Task: estimate the SevenNet-l3i5+D3(BJ) (machine-learned potential) result for Pb3Zr2TiO9 (space group Amm2) (-0.5% biaxial strain in the (001) plane).
Answer: atomic volume 14.0 Å3/atom

Task: estimate the vdW-DF-C09 result for Zr5C2N3 (space group R-3m, No. 166).
Answer: atomic volume 12.3 Å3/atom

Task: estimate the PET-OMat-S (machine-learned potential) result for Hf2CrN3 (space group P-3m1) (remark: not the ground state).
Answer: lowest optical phonon frequency at Γ (imaginary shown as negative) 98.18 cm⁻¹

Task: estimate the PET-OMAD-S (machine-learned potential) result for Pt3Ge (space group Pm-3m, No. 221) (using the Pt3Sn cell parameters).
Answer: bulk modulus B 151 GPa

Task: estimate the PBEsol result for V2CO (space group R-3m, No. 166) ((0001) biaxial strain, ε = -4.5%).
Answer: atomic volume 8.5 Å3/atom

Task: estimate the PBE result for zinc-blende zirconium(IV) carbide.
Answer: atomic volume 16.5 Å3/atom
In experiments on ZrC (Fm-3m), the volume is 12.98 Å³/atom (298 K, diffraction).

Q: What does PBEsol give for CuPt-ordered AlGaAs2?
A: The volumetric mass density is 4.398 g/cm^3, the average nearest-neighbor distance ⟨dNN⟩ is 2.462 angstrom, the a is 4.010 angstrom, the cell length c is 20.06 angstrom and the mean bond length between the As site and its 4 nearest neighbours is 2.466 angstrom.

Task: estimate the PBEsol result for WSnO5 (space group I4mm, No. 107) (P = 20 GPa).
Answer: a 5.261 angstrom, cell length c 7.412 angstrom, volumetric mass density 6.194 g/cm^3 and average nearest-neighbor distance ⟨dNN⟩ 1.811 angstrom

Q: What does PBE give for Sn3GeC2 (space group Imm2, No. 44)?
A: The heat of formation is 0.66 eV per atom.

Task: estimate the PBE result for Ti2HfC3 (space group C2/m, No. 12) (uniaxial strain ε = +2% along [100]).
Answer: longest Ti bond length in the first coordination shell 2.244 angstrom and average lateral strain -0.423 %

Q: What does LDA give for B1 silver monobromide (remark: without LO-TO splitting)?
A: The highest optical phonon frequency at Γ is 99 cm⁻¹.
In the lab, it shows a highest zone-centre phonon of 79 cm⁻¹ (290 K, far-infrared reflection).

Q: What does PBEsol give for MnFeNi2 (space group Pmmm) (+2% biaxial strain in the (100) plane, other dimensions held)?
A: The net magnetic moment μ is 1.90 Bohr magnetons per atom.

Q: What does PBEsol give for HgAuNi6 (space group P-6m2, No. 187) ((11-20) biaxial strain, ε = +0.75%)?
A: The relative change in the (11-20) interplanar spacing is -0.788 %.

Task: estimate the HSEsol result for SnTiPbSrO6 (space group P4/nmm, No. 129) (remark: doubtful: it includes the strain energy of another functional's geometry).
Answer: energy relative to the F-43m ordering 11.01 meV atom⁻¹

Q: What does PBEsol give for CdPbS2O6 (space group Pm, No. 6) ((001) biaxial strain, ε = +1.5%)?
A: The CBM effective mass is 1.12 m_e.

Q: What does PBE give for Ru3CoSi4 (space group Pm, No. 6) (under uniaxial strain of +1.5% in the [100] direction, other dimensions fixed)?
A: The electronic DOS in a window of about ±0.2 eV centered on the Fermi energy is 0.616 states/eV per atom, the degree of spin polarisation around EF is -3.78 %, the maximum spin magnetic moment on a single atom is 0.505 μB, the E_strain is 3.299 meV atom⁻¹ and the σ_uniaxial (tensile > 0) is 5.476 GPa.

Task: estimate the PBEsol result for Hg8STe7 (space group Pmmm, No. 47).
Answer: electronic DOS in a window of about ±0.4 eV centered on the Fermi energy 0.476 states/eV per atom

Task: estimate the LDA result for a 2D sheet of TiZrHf2N4Br4.
Answer: theoretical lowest direct band-gap energy E_dir 1.333 eV

Q: What does PBEsol give for FeMgCaH6 (space group F-43m, No. 216) ((110) biaxial strain, ε = -0.75%)?
A: The volumetric mass density is 2.883 g/cm^3, the average nearest-neighbor distance ⟨dNN⟩ is 1.745 angstrom, the smallest first-neighbour distance of calcium is 2.335 angstrom, the longest Ca bond length in the first coordination shell is 2.362 angstrom and the relative change in the (110) interplanar spacing is 0.437 %.

Task: estimate the GLLB-SC result for Zr2GeSiO8 (space group I-4, No. 82).
Answer: directionally averaged hole effective mass (harmonic mean) 1.864 m_e

Task: estimate the PBEsol result for potassium trifluorocobaltate(II) (space group P4/mmm, No. 123).
Answer: atomic volume 13.0 Å3/atom
Measurements on KCoF3 (Pm-3m) find a volume of 13.49 Å³/atom (diffraction).

Task: estimate the HSE06 result for NaK5Se3 (space group P-62m, No. 189) (using the K5AgSe3 cell parameters).
Answer: theoretical electronic band gap 2.12 eV

Task: estimate the PBEsol result for BiScO4 (space group I-4, No. 82).
Answer: atomic volume 26.7 Å3/atom

Task: estimate the PET-OMAD-S (machine-learned potential) result for Au2InSnSb2 (space group R3m) (-0.75% uniaxial strain along [0001]).
Answer: atomic volume 25.0 Å3/atom